Simulation summary

La₂ScAlO₆ (space group P4/mmm) was studied in LDA (remark: doubtful: it includes the strain energy of another functional's geometry), where its formation energy from the elements equals -3.7 eV atom⁻¹.
body-centered tetragonal Sn (space group I4/mmm) ((110) in-plane biaxial strain of -1.2%) was studied in PET-OMat-S (machine-learned potential), where its strain energy Es equals 0.995 meV atom⁻¹ and its mean in-plane stress (negative in compression) equals -0.428 GPa.
Ag₂TaNbO₆ (space group R3) was studied in mBJ, where its electron band mass equals 0.75 m0.
Within PBEsol, ordered Hf₀.₂₅Ti₀.₇₅O₂ (space group Cmmm) (uniaxially strained by -1.5% along [010]) is found to have an atomic volume of 11 Å³ per atom.
Experiment gives unstrained CdSe (sphalerite, F-43m) a band gap of 1.7 eV (300 K, direct). zinc blende CdSe (space group F4̄3m) ((111) in-plane biaxial strain of +0.75%) was studied in PBEsol0, where its computed direct band gap equals 1.733 eV.
WNi (space group R3̄m) was studied in WC (remark: doubtful: it includes the strain energy of another functional's geometry), where its formation energy from the elements equals 0.2 eV atom⁻¹.
ordered Cd₀.₇₅Zn₀.₂₅Se (space group P4̄3m) was studied in LDA, where its bulk elastic modulus equals 64 GPa.
CoSi₂ (space group I4/mmm) was studied in LDA (remark: doubtful: it includes the strain energy of another functional's geometry), where its relative energy vs. the Cmce polymorph equals 363.4 meV atom⁻¹.
Within rev-vdW-DF2, Mn₂TlS₂ (space group I4/mmm) is found to have an atomic volume of 18 Å³ per atom.
Within r²SCAN, MgSiAs₂O₈ (space group Amm2) (uniaxially strained by -2% along [010]) is found to have an a of 5.813 Å, a length of lattice vector b of 6.267 Å, a lattice constant c of 7.283 Å, a D_calc of 4.134 g/cm³, an average distance from each atom to its closest neighbor of 1.709 Å and a shortest bond length from Si to its first coordination sphere of 1.786 Å.
In experiments on Sn3N4 (γ, spinel, Fd-3m), the density is 7.42 g/cm³. beta-Sn3N4 (space group P63/m) was studied in PBE, where its D_calc equals 5.698 g/cm³, its average distance from each atom to its closest neighbor equals 2.051 Å, its a equals 8.939 Å, its lattice constant c equals 3.471 Å and its mean Sn-site bond distance (CN = 4) equals 2.060 Å.
Experimentally, Si0.4Ge0.6 (alloy, amorphous) has an optical gap of 1.41 eV (film, hydrogenated alloy). Ge3Si2 (space group R3m) was studied in PBE, where its computed electronic band gap equals 0.5 eV.
Within PBE, Fe₃Co₂Mn (space group P4/mmm) (at the lattice parameters of Fe₃Co₂Pt) is found to have a density of states N(E) averaged over approximately EF ± 0.2 eV of 0.699 states/eV per atom and a maximum local spin moment of 3.090 μ_B.
Mn₂ZrTiO₆ (space group R3) ((0001) in-plane biaxial strain of -1.5%) was studied in LAK, where its maximum local spin moment equals 4.406 μ_B.
Experimentally, unstrained SnSb (Fm-3m) has a volume of 28.79 Å³/atom (diffraction). rock salt SnSb (uniaxially strained by +2% along [111]) was studied in PBE, where its atomic volume equals 30 Å³ per atom.
CsRbYTlCl₆ (space group F4̄3m) was studied in PBEsol, where its formation energy from the elements equals -2.0 eV atom⁻¹.
Within LDA, GeZrO4 (space group Pmmn) is found to have a formation energy from the elements of -2.7 eV atom⁻¹.
Within SevenNet-0 (machine-learned potential), CaTl₂Si₂ (space group P4mm) ((110) in-plane biaxial strain of -1%) is found to have an atomic volume of 30 Å³ per atom.
ordered Sn₀.₅Ge₀.₅ (space group P6₃mc) was studied in PBE (remark: doubtful), where its density of states N(E) averaged over approximately EF ± 0.2 eV equals 0.036 states/eV per atom.
PdSeS (space group Pca2₁) ((001) in-plane biaxial strain of -0.8%) was studied in rev-vdW-DF2, where its a equals 5.726 Å, its length of lattice vector b equals 5.631 Å, its lattice constant c equals 7.592 Å, its D_calc equals 5.901 g/cm³, its average distance from each atom to its closest neighbor equals 2.297 Å and its shortest bond length from Se to its first coordination sphere equals 2.274 Å.
Li₂ScTaRh₄ (space group R3̄m) was studied in PBE, where its a equals 4.364 Å, its lattice constant c equals 21.30 Å, its D_calc equals 9.236 g/cm³ and its average distance from each atom to its closest neighbor equals 2.623 Å.
Experimentally, unstrained HgSe (F-43m) has a highest zone-centre phonon of 133 cm⁻¹ (90 K, Raman scattering). wurtzite HgSe (space group P6₃mc) (at the lattice parameters of CdSe) was studied in PBE (remark: without LO-TO splitting), where its ω_max(Γ) equals 172 1/cm.
PtReS₄ (space group P2/m) (at a pressure of 2 GPa) was studied in rev-vdW-DF2, where its a equals 4.973 Å, its length of lattice vector b equals 3.312 Å, its lattice constant c equals 6.329 Å, its D_calc equals 8.124 g/cm³, its average distance from each atom to its closest neighbor equals 2.386 Å and its shortest bond length from Re to its first coordination sphere equals 2.376 Å.
Within PBE, Pb₂SnTiO₆ (space group Pmm2) (remark: doubtful) is found to have a hole conductivity effective mass (directional harmonic mean) of 0.693 m0.
Li₂BiAsF₁₂ (space group P1̄) was studied in PBE, where its computed electronic band gap equals 2.8 eV.
Within LDA, 2H-AgInO₂ (space group P6₃/mmc) ((0001) in-plane biaxial strain of -1%) is found to have a strain energy Es of 1.912 meV atom⁻¹ and a mean in-plane stress (negative in compression) of -2.160 GPa.
Ta₃SbO₁₀ (space group Pm) (uniaxially strained by +2.25% along [010]) was studied in PBE, where its longest Sb bond length in the first coordination shell equals 2.161 Å and its average transverse strain equals -0.114 %.
Pb₃HfTi₂O₉ (space group Cmmm) (at a pressure of 8 GPa) was studied in LDA, where its computed direct band gap equals 1.953 eV.
Within PBE, Cd₃Hg₂Zn₂Te₇ (space group R3m) ((0001) in-plane biaxial strain of +1.5%) is found to have a strain energy Es of 2.947 meV atom⁻¹ and a mean in-plane stress (negative in compression) of 0.972 GPa.
CuPt-ordered GaP₀.₅As₀.₅ (space group R3m) (uniaxially strained by +1.5% along [112̄0]) was studied in GFN1-xTB (tight binding), where its atomic volume equals 23 Å³ per atom.
Within HSE06@PBE, Na₂Bi₂O₃Se (space group Imm2) is found to have a computed direct band gap of 2.259 eV.
In the lab, TiC (Fm-3m) shows a bulk modulus of 240 GPa. Within PBE, B1 TiC is found to have a bulk elastic modulus of 252 GPa.